With DFT (PBEsol), we obtain for Ba3W2O9 [R-3m] a V/N of 13.9 Å3/atom. When Ba3W2O9 (R-3c) is measured, the volume is 14.77 Å³/atom (diffraction).
Calculations on Cs4Na4PoTe3 [I4mm] with DFT (r2SCAN) yield a V/N of 41.3 Å3/atom.
With DFT (PBEsol), we obtain for HfPd3Au2 [Cmmm] a V/N of 16.0 Å3/atom.
Calculations on MnCN2 [R-3m] with revPBE0 yield a V/N of 11.9 Å3/atom.
Calculations on V4C [I4_1/amd] with DFT (PBEsol) yield a V/N of 11.6 Å3/atom.
With MACE-MPA-0 (machine-learned potential), we obtain for Nb2Ti2N3 [C2/m] a V/N of 11.3 Å3/atom.
Calculations on Ti4CN3 [Cmmm] with DFT (r2SCAN) yield a V/N of 9.7 Å3/atom.
Calculations on Ba2ReH7 [Cm] with DFT (r2SCAN) yield a V/N of 14.4 Å3/atom.
With DFT (LDA), we obtain for NbS2 [R-3m] a V/N of 18.5 Å3/atom.
With hybrid DFT (HSE06), we obtain for Ag2SrBaSbAs [C2/m] a V/N of 28.3 Å3/atom.
Calculations on InSbO2 [R-3m] with DFT (PBEsol) yield a V/N of 15.9 Å3/atom.
Calculations on ZnHg3Te4 [Amm2] (at p = 4 GPa) with SOGGA11 yield a V/N of 32.9 Å3/atom.
Calculations on Pt2Nb5Ta3 [Amm2] with DFT (PBEsol) yield a V/N of 17.0 Å3/atom.
With PET-OMat-S (machine-learned potential), we obtain for TaC [P-62m] a V/N of 12.3 Å3/atom. When TaC (Fm-3m) is measured, the volume is 11.04 Å³/atom (diffraction).
Calculations on RuPdP [F-43m] with r²SCAN+SOC yield a V/N of 14.3 Å3/atom.
Calculations on Sn3Ge4C [P3m1] (at p = 6 GPa) with DFT (r2SCAN) yield a V/N of 22.2 Å3/atom.
With HSEsol, we obtain for AlZn2Ti3 [P4/mmm] a V/N of 15.1 Å3/atom.
With DFT (r2SCAN), we obtain for Heusler ScCu2Ga [Fm-3m] a V/N of 14.4 Å3/atom. Experimentally, it has a volume of 14.59 Å³/atom (diffraction).
With HSE12, we obtain for Pb3CdS4 [R3m] (at p = 0.5 GPa) a V/N of 31.8 Å3/atom.
With OFR2, we obtain for Al5W [R32] (ε_[1-100] = +3.6%, uniaxial) a V/N of 15.3 Å3/atom.
With r²SCAN+D3(BJ), we obtain for N2SeS2O2 [C2/c] (at p = 1.5 GPa) a V/N of 16.2 Å3/atom.
With HSE06+D3(BJ), we obtain for VWS2Se2 [P-6m2] a V/N of 17.7 Å3/atom.
Calculations on PbInScCl6 [P312] with DFT (LDA) (remark: doubtful: it relaxed to a cell whose proportions differ from the given one's by over 8%) yield a V/N of 28.1 Å3/atom.
Calculations on L12 NbRu3 [Pm-3m] (+1% uniaxial strain along [001]) with SCAN yield a V/N of 14.4 Å3/atom.
With PET-OMat-S (machine-learned potential), we obtain for Al4CuSi [R-3m] a V/N of 17.0 Å3/atom.
With PET-OMat-S (machine-learned potential), we obtain for Ta3WN4 [P-6m2] a V/N of 10.8 Å3/atom.
With PET-MAD-S 1.6 (machine-learned potential), we obtain for RbBrF [I4/mmm] a V/N of 26.7 Å3/atom.
Calculations on Nb5Ta2 [R-3m] with PET-OMAD-S (machine-learned potential) yield a V/N of 17.6 Å3/atom.
With AM05, we obtain for GaZn2AuLa [F222] a V/N of 19.3 Å3/atom.
With PET-OMat-S (machine-learned potential), we obtain for CuCoRu2 [R-3m] a V/N of 12.7 Å3/atom.
With DFT (PBEsol), we obtain for In2YTe2S2 [Cm] a V/N of 27.4 Å3/atom.
With rev-vdW-DF2, we obtain for HfAg2Cs2S4 [C222] a V/N of 28.9 Å3/atom.